| formula | symmetry | theory | atomic volume [Å3/atom] | measured |
|---|---|---|---|---|
| rock-salt sodium iodide | - | DFT (PBEsol) | 33 | volume = 33.90 Å³/atom (diffraction) |
| TiAlC2 | P4/mmm, no. 123 | DFT (PBE) | 10 | - |